First-principles data

Crystal & Symmetry & lab value & Theory & Volume [Å³/atom] \\
\hline
Nd5AlTe4 & I4/m & - & r2SCAN+rVV10 & 31.6 \\
CaAu2O4 & I4_1/a & volume 12.86 Å³/atom (diffraction) & r²SCAN & 13.0 \\
K2AgVSe4 & Fddd & volume 28.67 Å³/atom (diffraction) & r²SCAN & 29.1 \\
PbSc2Se4 & Pnma & - & HSE & 24.7 \\
Y2Al3 & Fdd2 & - & r²SCAN & 22.6 \\
Na2Zn2Si2O7 & Ama2 & - & r2SCANh & 12.2 \\
Y3NiSn2 & Pnma & - & r2SCAN+rVV10 & 25.2 \\
CuNiV4O12 & P-1 & - & r2SCAN+U & 11.1 \\